DFT results

1. monoclinic RhSnS [P2₁/c, #14]: HSE06 hybrid DFT theoretical least direct gap 0.91 eV
2. GaAl3N4 [P3m1]: HSE06 hybrid DFT theoretical least direct gap 4.70 eV; vs experiment: Al0.75Ga0.25N (alloy, wurtzite, P63mc): band gap 5.25 eV (film, 300 K, deep-UV photoluminescence)
3. tetragonal MgBe(SO₄)₂ [P4̄, #81]: HSE06 hybrid DFT theoretical least direct gap 8.05 eV
4. trigonal Ba₄Ac₂GeTe₅ [P3̄m1, #164]: HSE06 hybrid DFT theoretical least direct gap 0.67 eV
5. orthorhombic Tl₂BaPbSe₄ [I222, #23]: HSE06 hybrid DFT theoretical least direct gap 1.30 eV
6. monoclinic CoFe₅O₈ [C2/m, #12]: HSE06 hybrid DFT theoretical least direct gap 0.92 eV, density 5.24 g/cm³
7. orthorhombic ZnGeN₂ [Pmc2₁, #26]: HSE06 hybrid DFT theoretical least direct gap 2.75 eV, density 6.08 g/cm³; vs experiment: ZnGeN2 (orthorhombic, Pna21): band gap 3.3 eV (direct)
8. monoclinic Ru₂Se₃S [P2₁, #4]: r2SCAN+rVV10 theoretical least direct gap 0.82 eV
9. RbSn3As3 [Cmc21]: HSE06 hybrid DFT theoretical least direct gap 1.45 eV
10. tetragonal CaZn(CN)₄ [P4/nbm, #125]: r2SCAN meta-GGA theoretical least direct gap 5.30 eV
11. NaAg2F3 [R-3m]: HSE06 hybrid DFT theoretical least direct gap 2.42 eV
12. orthorhombic BiIrSe₂S [Pnma, #62]: HSE06 hybrid DFT theoretical least direct gap 1.77 eV
13. orthorhombic Cs₂SiN₂ [Ibam, #72]: HSE06 hybrid DFT theoretical least direct gap 1.84 eV
14. hexagonal KS [P6̄2m, #189]: r2SCAN meta-GGA theoretical least direct gap 2.13 eV
15. cubic Tl₃VSe₄ [I4̄3m, #217]: HSE06 hybrid DFT theoretical least direct gap 2.38 eV
16. glaserite-type K₃NaMo₂O₈ [P3̄m1, #164]: HSE06 hybrid DFT theoretical least direct gap 6.08 eV